Simulation summary

[PBE+D3] wurtzite CdTe [P63mc]: bulk modulus B0 = 39 GPa; vs lab value: CdTe (F-43m): bulk modulus = 42.1 GPa
[EAM (force field)] tetragonal NiCoCu [No. 107]: bulk modulus B0 = 157 GPa
[PBE] cubic NiPtSi [No. 216]: bulk modulus B0 = 188 GPa
[PET-MAD-S 1.6 (machine-learned potential)] tetragonal MoReO₆ [No. 123]: bulk modulus B0 = 229 GPa
[PBEsol] tetragonal RuTiPb₂O₆ [No. 123]: bulk modulus B0 = 198 GPa
[SevenNet-l3i5 (machine-learned potential)] triclinic WAl₅ScO₁₂ [No. 1]: bulk modulus B0 = 178 GPa
[PET-OMat-S (machine-learned potential)] Hf3NbC4 [Pm-3m]: bulk modulus B0 = 245 GPa
[MACE-MPA-0 (machine-learned potential)] cubic HfC [No. 225], keeping the TaC lattice: bulk modulus B0 = 410 GPa; vs lab value: unstrained HfC (Fm-3m): bulk modulus = 241 GPa (298 K)
[MACE-MPA-0 (machine-learned potential)] monoclinic Ni₂PtMn [No. 12]: bulk modulus B0 = 171 GPa
[PET-MAD-S 1.6 (machine-learned potential)] trigonal HgCd₂S₂Se [No. 156]: bulk modulus B0 = 54 GPa
[MACE-MPA-0 (machine-learned potential)] monoclinic ordered Sn₀.₃Ge₀.₄Si₀.₃ [No. 8]: bulk modulus B0 = 60 GPa
[PBEsol] hexagonal TiKPBr₂ [No. 187]: bulk modulus B0 = 41 GPa
[PET-OMAD-S (machine-learned potential)] orthorhombic InPt₂Sb [No. 31]: bulk modulus B0 = 133 GPa
[PET-OMat-S (machine-learned potential)] rhombohedral Pb₂InAgLi₄ [No. 166]: bulk modulus B0 = 34 GPa
[PET-OMAD-S (machine-learned potential)] rhombohedral AlNi [No. 166], C2/m symmetry prior to optimization: bulk modulus B0 = 137 GPa; vs lab value: AlNi (Pm-3m): bulk modulus = 158 GPa
[SevenNet-0 (machine-learned potential)] hexagonal WHfN₂ [No. 187]: bulk modulus B0 = 286 GPa
[PET-OMAD-S (machine-learned potential)] Cs2RbGaF6 [Fm-3m]: bulk modulus B0 = 37 GPa
[RPBE] cubic Ta [No. 229]: bulk modulus B0 = 188 GPa; vs lab value: bulk modulus = 194 GPa (isothermal, pressure derivative fixed from ultrasonics, diamond anvil cell XRD)
[PET-MAD-S 1.6+D3(BJ) (machine-learned potential)] rhombohedral Bi₂SSeTe [No. 160]: bulk modulus B0 = 36 GPa
[MACE-MPA-0 (machine-learned potential)] rhombohedral CuCdS₂ [No. 160]: bulk modulus B0 = 59 GPa
[MACE-MPA-0 (machine-learned potential)] rhombohedral Al₂YScO₆ [No. 146]: bulk modulus B0 = 177 GPa
[PBE] Ti2NBr [P-6m2]: bulk modulus B0 = 124 GPa
[PBEsol] tetragonal AlZn₄Sr₅ [No. 123]: bulk modulus B0 = 43 GPa
[SevenNet-0 (machine-learned potential)] La2PtPdBi2 [R3m]: bulk modulus B0 = 70 GPa
[r2SCAN] 2H-GaSb: bulk modulus B0 = 54 GPa; vs lab value: GaSb (F-43m): bulk modulus = 56 GPa (polycrystal, 298 K)
[revPBE+D3(BJ)] Al3P2As [P3m1]: bulk modulus B0 = 86 GPa
[LDA] CsCl-type AlIr: bulk modulus B0 = 260 GPa
[SevenNet-0 (machine-learned potential)] orthorhombic Pb₂AuGe₂ [No. 41]: bulk modulus B0 = 48 GPa
[SevenNet-0 (machine-learned potential)] ThCo2H2 [P6/mmm]: bulk modulus B0 = 131 GPa
[r2SCAN] L12 Ru₃Nb: bulk modulus B0 = 285 GPa
[PBE] Si2CGe [P-4m2]: bulk modulus B0 = 115 GPa
[PET-MAD-S 1.6 (machine-learned potential)] CdHgSe2 [Pmn21]: bulk modulus B0 = 47 GPa